- ScTaPt4Ga2 (P-6m2): PET-OMat-S (machine-learned potential) volume per atom 17 Å3/atom
- orthorhombic Cu2GeSe3 (Imm2): r2SCAN meta-GGA volume per atom 22 Å3/atom [lab value: Cu2GeSe3 (Cc): volume 21.48 Å³/atom (293 K, diffraction)]
- TiNbSi4 (F222), uniaxial [010] strain of -3.6%: r2SCAN meta-GGA volume per atom 14 Å3/atom
- TiAlO3 (R-3), +0.5% isotropic strain within the (0001) plane: r2SCAN meta-GGA volume per atom 10 Å3/atom
- HgIn2PbI3Cl (P1), 37% unlike-species pairs, Cm ordering: DFT (PBEsol) volume per atom 35 Å3/atom
- TaOsAgO6 (P312): r2SCAN meta-GGA volume per atom 13 Å3/atom
- LiMgPtPb (F-43m): r2SCAN meta-GGA volume per atom 18 Å3/atom
- Nb3B4 (Immm), +2% biaxial strain in the (100) plane: HSE12s volume per atom 11 Å3/atom [lab value: unstrained Nb3B4 (Immm): volume 10.97 Å³/atom (diffraction)]